Fe3PtNi2 (space group C2/m, #12) | DFT (PBE) | net magnetic moment μ: 1.63 μB per atom
Ruddlesden–Popper Sr3Co2O5Cl2 | rev-vdW-DF2 | net magnetic moment μ: 0.24 μB per atom
rhombohedral BiFeO3 (space group R3c), at 6 GPa | hybrid DFT (HSE06) | net magnetic moment μ: 0.00 μB per atom [experimental value: BiFeO3 (perovskite): saturation moment per atom = 0.01 μB (in a saturating field, 5 K, weak ferromagnetism of canted antiferromagnet, epitaxial film, SQUID magnetometry)]
SmNiFeSn2 (space group I-4m2) | DFT (r2SCAN) | net magnetic moment μ: 1.66 μB per atom
PrBiSe2Cl2 (space group P4mm, #99) | PBE+D3(BJ) | net magnetic moment μ: 0.33 μB per atom
HfMoS4, isolated sheet | optB86b-vdW (remark: doubtful) | net magnetic moment μ: 0.00 μB per atom
V2TaMoO8 (space group Cmmm, #65) | DFT (PBE) | net magnetic moment μ: 0.39 μB per atom
FeCl2 (space group P4_2/mnm, #136), under biaxial strain of -2.4% in the (001) plane, other dimensions fixed | DFT (PBE) (remark: not the ground state) | net magnetic moment μ: 1.33 μB per atom [experimental value: unstrained FeCl2 (R-3m): saturation moment per atom = 1.467 μB (single crystal, in a saturating field, 4.2 K, saturation magnetisation above the metamagnetic transition)]
PdCoB (space group Fmmm) | DFT (PBEsol) | net magnetic moment μ: 0.35 μB per atom
Mn3Fe3Sn2 (space group P-6m2, #187) | DFT (LDA) | net magnetic moment μ: 1.29 μB per atom
Cr2CN (space group P4/mmm, #123) | DFT (PBE) | net magnetic moment μ: 0.00 μB per atom
LaMnAsBi (space group I4/mmm, #139) | DFT (PBEsol) | net magnetic moment μ: 0.00 μB per atom
Ni2NbAsO7 (space group Cm, #8) | PBE+U | net magnetic moment μ: 0.00 μB per atom
CoNi3W8 (space group Pm-3m, #221) | DFT (PBEsol) | net magnetic moment μ: 0.18 μB per atom
Fe6GaBi (space group P-6m2, #187) | WC | net magnetic moment μ: 1.76 μB per atom
CrS2 (space group P-3m1), -1.2% uniaxial strain along [1-100] | rev-vdW-DF2 | net magnetic moment μ: 0.68 μB per atom